Simulation summary

rSCAN run on rock-salt cesium chloride, P = 2 GPa finished: theoretical E_gap = 5.57 eV [experiment: CsCl (Pm-3m) at ambient pressure: band gap 8.1 eV]
PBE+D3(BJ) run on TiSn₂S₂Se₄ (space group P3m1, No. 156), under uniaxial strain of +1% in the [112̄0] direction finished: a-axis lattice constant = 3.678 Å, unit-cell parameter c = 17.66 Å, theoretical density = 5.307 g cm⁻³, average nearest-neighbor distance = 2.616 Å, shortest S–X distance (X in the first shell) = 2.580 Å, longest center-to-vertex distance in the S coordination polyhedron = 2.594 Å
DFT-LDA run on Pb3SnTi2O9 (space group Cmmm) finished: theoretical lowest direct bandgap = 2.388 eV
MACE-MPA-0 (machine-learned potential) run on PdTiSi₂ (space group Pmn2₁, No. 31) finished: V/N = 15.4 A^3/atom
rev-vdW-DF2 run on Ge₂ScGaTe₅ (space group P3m1, No. 156) finished: formation energy from the elements = -0.43 eV per atom
DFT-LDA run on GeSi₄C₅ (space group R3m, No. 160), P = 1.5 GPa finished: V/N = 11.0 A^3/atom
DFT (PBE) run on Al2CS (space group R3m), +1% uniaxial strain along [1-100] finished: V/N = 15.8 A^3/atom
DFT (PBE) run on Mn₃AlC (space group Pm3̄m, No. 221), ferromagnetic (111) sheets with alternating magnetization finished: density of electronic states g(E) within roughly 0.4 eV on either side of the Fermi level = 0.839 states/eV per atom, highest spin moment of any atom = 1.572 μB, energy relative to the FM-initialized state = 8.59 meV per Mn atom [experiment: Mn3AlC (perovskite type, Pm-3m): ordered moment 1.25 μB (for Mn)]
DFT (PBEsol) run on cuprostibite (dicopper antimonide) finished: V/N = 15.8 A^3/atom [experiment: volume 16.28 Å³/atom (diffraction)]
DFT (PBEsol) run on TiCo₆Al₆ (space group P6/mmm, No. 191) finished: formation energy from the elements = -0.40 eV per atom
DFT (PBEsol) run on VW₃ (space group Cmmm, No. 65), (010) plane strained biaxially by +0.8% finished: lowest ω_opt(Γ) (< 0 if imaginary) = 94.41 1/cm
DFT (PBEsol) run on hafnium silicate (space group F4̄3m, No. 216) (remark: doubtful) finished: directional harmonic mean hole mass ⟨1/mh*⟩⁻¹ = 1.926 m₀
DFT (PBEsol) run on bütschliite K₂CaC₂O₆, under uniaxial strain of +4.5% in the [11̄00] direction finished: V/N = 13.9 A^3/atom [experiment: unstrained K2CaC2O6 (R-3m): volume 13.76 Å³/atom (diffraction)]
revTPSS run on InBN2 (space group P-4m2) finished: theoretical lowest direct bandgap = 0.569 eV
GLLB-SC run on InGa3N4 (space group Amm2), -1.5% biaxial strain in the (010) plane finished: directional harmonic mean hole mass ⟨1/mh*⟩⁻¹ = 0.366 m₀
PBE+D3+SOC run on CsCu₃S₂ (space group P3̄m1, No. 164), under uniaxial strain of -4.5% in the [11̄00] direction finished: CBM effective mass = 0.46 m₀
LDA+SOC run on ThAl2 (space group P6/mmm) finished: B0 = 95 GPa
HSE06 hybrid DFT run on hafnium diselenide, nanosheet finished: theoretical E_gap = 1.33 eV
PW91 run on lithium metathioborate (space group R3m, No. 160), P = 4 GPa finished: V/N = 14.4 A^3/atom
DFT (PBEsol) run on ZnS (space group P63mc), +4.5% biaxial strain in the (0001) plane finished: a-axis lattice constant = 3.957 Å, unit-cell parameter c = 42.12 Å, theoretical density = 3.967 g cm⁻³, average nearest-neighbor distance = 2.328 Å, shortest Zn–X distance (X in the first shell) = 2.327 Å, longest center-to-vertex distance in the Zn coordination polyhedron = 2.386 Å [experiment: unstrained ZnS (wurtzite, P63mc): density 4.1 g/cm³ (synthetic)]
rigid-ion Morse (force field) run on Sr₃Ti₂ZrO₉ (space group P4/mmm, No. 123), P = 8 GPa finished: V/N = 12.4 A^3/atom
PBE+D3(BJ) run on indium monotelluride (space group P6₃/mmc, No. 194) finished: theoretical lowest direct bandgap = 0.292 eV [experiment: InTe (P63/mmc): band gap 2.1 eV (film, 1 layer, scanning tunnelling spectroscopy)]
DFT (PBE) run on Cd2SeTe (space group P-6m2) finished: density of electronic states g(E) within roughly 0.2 eV on either side of the Fermi level = 0.156 states/eV per atom, Fermi velocity averaged over the Fermi surface = 3.706 10⁵ m/s
EAM (force field) run on MoSi2-type Au₂Al (space group I4/mmm, No. 139), P = 16 GPa finished: lowest ω_opt(Γ) (< 0 if imaginary) = 114.5 1/cm
DFT (PBE) run on NaCa₂Ta₃O₁₀ (space group P4/mmm, No. 123) finished: V/N = 14.5 A^3/atom
MACE-MPA-0 (machine-learned potential) run on TaHfC2 (space group P4/mmm) finished: V/N = 11.8 A^3/atom
Stillinger-Weber (force field) run on CdZnSeTe (space group Pmm2, No. 25), (100) plane strained biaxially by -1.6% finished: strain energy per atom = 4.081 meV per atom, mean in-plane normal stress in the tension-positive convention = -1.481 GPa
r2SCAN meta-GGA run on PdHfO₃ (space group R3̄, No. 148), +3% strain along the [0001] axis, no transverse cell relaxation finished: density of electronic states g(E) within roughly 0.2 eV on either side of the Fermi level = 1.081 states/eV per atom, strain energy per atom = 6.700 meV per atom, uniaxial stress (tension positive) = 5.607 GPa
DFT (PBE) run on ZrSi₅C₅Sn (space group Cm, No. 8) (remark: doubtful: it includes the strain energy of another functional's geometry) finished: formation energy from the elements = 0.15 eV per atom
r2SCAN meta-GGA run on HfTiN2 (space group P4/mmm) finished: V/N = 10.7 A^3/atom
r2SCAN meta-GGA run on W2RuAl5 (space group P4/mmm) finished: density of electronic states g(E) within roughly 0.2 eV on either side of the Fermi level = 0.527 states/eV per atom
DFT (PBEsol) run on Be₃MnAu₃Hg (space group R3, No. 146), +3% (0001) biaxial strain, out-of-plane dimension fixed finished: total magnetic moment per atom = 0.00 μB/atom